Computed values

[MACE-MPA-0 (machine-learned potential)] trigonal Ti2Ni3Si4 (P-3m1) (remark: without LO-TO splitting): ω_max(Γ) = 323 cm-1
[PBEsol] LuCu6O8 (Fm-3m) (remark: without LO-TO splitting): ω_max(Γ) = 557 cm-1
[PET-OMat-S (machine-learned potential)] monoclinic Al4B2N4AsP (Cm) (remark: without LO-TO splitting): ω_max(Γ) = 775 cm-1
[r2SCAN+D3(BJ)] monoclinic XeC2O4F2 (C2/m), under 0.5 GPa pressure (remark: without LO-TO splitting): ω_max(Γ) = 2382 cm-1
[PBEsol] Sn2HgBi2 (I4/mmm) (remark: without LO-TO splitting): ω_max(Γ) = 130 cm-1
[MACE-MPA-0 (machine-learned potential)] orthorhombic Ni7AgIn4 (Imm2) (remark: without LO-TO splitting): ω_max(Γ) = 266 cm-1
[PET-OMat-S (machine-learned potential)] trigonal Fe5Ge (P-3m1) (remark: without LO-TO splitting): ω_max(Γ) = 280 cm-1
[PET-OMAD-S (machine-learned potential)] hexagonal ZnZrPd2 (P63/mmc) (remark: without LO-TO splitting): ω_max(Γ) = 220 cm-1
[MACE-MPA-0 (machine-learned potential)] tetragonal SrCoZnGa2 (P4/mmm) (remark: without LO-TO splitting): ω_max(Γ) = 316 cm-1
[PET-MAD-S 1.6 (machine-learned potential)] rhombohedral MgTcF6 (R-3) (remark: without LO-TO splitting): ω_max(Γ) = 632 cm-1
[PET-OMat-S (machine-learned potential)] rhombohedral V3Mo2 (R-3m) (remark: without LO-TO splitting): ω_max(Γ) = 261 cm-1
[PET-OMat-S (machine-learned potential)] trigonal Ta3Nb2MoC6 (P3m1) (remark: without LO-TO splitting): ω_max(Γ) = 651 cm-1
[SevenNet-0+D3(BJ) (machine-learned potential)] C20H8Se2 (P21/c) (remark: doubtful: it relaxed to a cell whose proportions differ from the given one's by over 8%; without LO-TO splitting): ω_max(Γ) = 3215 cm-1
[PBEsol] tetragonal ScTa2Al4 (I4/mmm) (remark: without LO-TO splitting): ω_max(Γ) = 414 cm-1
[PET-OMat-S (machine-learned potential)] tetragonal InMnOSe (P4/nmm) (remark: without LO-TO splitting): ω_max(Γ) = 432 cm-1
[PBEsol] monoclinic KO3Br (P21/m), cell parameters taken from KO3Cl (remark: without LO-TO splitting): ω_max(Γ) = 806 cm-1
[PET-OMat-S+D3(BJ) (machine-learned potential)] C4H8N10O8 (P-1) (remark: doubtful: it relaxed to a cell whose proportions differ from the given one's by over 8%; without LO-TO splitting): ω_max(Γ) = 3288 cm-1
[PET-OMAD-S (machine-learned potential)] tetragonal V7Ag (I4/mmm) (remark: without LO-TO splitting): ω_max(Γ) = 279 cm-1
[LDA] CuGa2Te4 (P-42m) (remark: without LO-TO splitting): ω_max(Γ) = 235 cm-1
[PBEsol] Pd4Cd3 (R-3) (remark: without LO-TO splitting): ω_max(Γ) = 187 cm-1
[MACE-MPA-0+D3(BJ) (machine-learned potential)] monoclinic C2N2O6S2 (C2/c) (remark: doubtful: it relaxed to a cell whose proportions differ from the given one's by over 8%; without LO-TO splitting): ω_max(Γ) = 1545 cm-1
[PBEsol] rhombohedral SrCaS2O8 (R-3) (remark: without LO-TO splitting): ω_max(Γ) = 1129 cm-1
[PET-MAD-S 1.6 (machine-learned potential)] monoclinic In8Al2N8BiSb (Pm) (remark: without LO-TO splitting): ω_max(Γ) = 752 cm-1
[SevenNet-l3i5 (machine-learned potential)] Y8Au (P-62m) (remark: without LO-TO splitting): ω_max(Γ) = 124 cm-1
[PET-OMat-S (machine-learned potential)] rhombohedral Fe3Cu3C2 (R32) (remark: without LO-TO splitting): ω_max(Γ) = 638 cm-1
[HSE06] tetragonal TiWN (P4/nmm) (remark: without LO-TO splitting): ω_max(Γ) = 665 cm-1
[EAM (force field)] trigonal Ni5Cu7 (P3m1) (remark: without LO-TO splitting): ω_max(Γ) = 274 cm-1
[PET-OMat-S (machine-learned potential)] orthorhombic Nb2Ru5Ir (Pmmm) (remark: without LO-TO splitting): ω_max(Γ) = 193 cm-1
[MACE-MPA-0 (machine-learned potential)] orthorhombic Mn2PtPdNi4 (Pmm2) (remark: without LO-TO splitting): ω_max(Γ) = 244 cm-1
[MACE-MPA-0 (machine-learned potential)] tetragonal CoPd4Ga5 (P4/mmm) (remark: without LO-TO splitting): ω_max(Γ) = 191 cm-1
[rVV10] tetragonal CBrN (I4mm), under 4 GPa pressure (remark: without LO-TO splitting): ω_max(Γ) = 2174 cm-1; vs observed: CBrN (Pmmn) at ambient pressure: highest zone-centre phonon = 2190 cm⁻¹ (polycrystal, 78 K, Raman)
[MACE-MPA-0 (machine-learned potential)] tetragonal Ta4MoFe3 (I4/mmm) (remark: without LO-TO splitting): ω_max(Γ) = 256 cm-1